formula  symmetry  system  experiment  functional  remark  result
HfS$_3$SeZr  P3m1  bismuth atom occupying a selenium lattice site, substitution level 1/4  -  PBE+D3(BJ)  -  lattice constant a 3.616 Å; lattice constant c 11.91 Å; mean distance from the doped site to its 3 nearest neighbours 3.061 Å; change in volume per atom 0.771 %
Li3N-type sodium nitride  -  -  Na3N (Pm-3m): volume 26.37 Å³/atom (293 K, diffraction)  PBEsol  -  volume 20 Å³/atom
Ba$_4$O$_{12}$Sn$_2$TiZr  I4/mmm  -  -  SevenNet-l3i5 (machine-learned potential)  -  bulk modulus 148 GPa
ordered Mg$_{0.5}$Zn$_{0.5}$Cl$_2$  C2/m  -  -  PBE+D3(BJ)  without LO-TO splitting  highest zone-center phonon 326 cm-1
(11-20) AsHg$_2$I surface  R3m  6.8 Å thick  -  PBEsol  -  electron affinity 3.9 eV
(11-20) Ni$_2$Pd surface  P-3m1  5.3 Å thick  -  vdW-DF-cx  doubtful: it includes the strain energy of another functional's geometry  surface energy 2.6 J/m2
ordered Ge$_{0.1}$Si$_{0.9}$  I-4  -  -  LDA  -  calculated widest gap near the Fermi level 0.473 eV; calculated gap between filled and empty levels 0.473 eV
GeHfS$_8$Zr$_2$  P-42m  neutral zirconium monovacancy, 24-atom supercell, referenced to the pure elements  -  LDA  doubtful: it includes the strain energy of another functional's geometry  formation energy 7.7 eV